Computed values

Rb3LaF6 [P21/c]
functional: PBE0
volume: 22.8 A^3/atom

GeMoSe5 [#160]
functional: r2SCAN+rVV10
volume: 21.8 A^3/atom

RbPO3 (rubidium metaphosphate) [#63]
functional: r2SCAN meta-GGA
volume: 15.8 A^3/atom
measured: RbPO3 (P21/c): volume 16.50 Å³/atom (diffraction)

MnTlCs2Br3Cl3 [#139]
functional: r2SCAN+rVV10
volume: 32.2 A^3/atom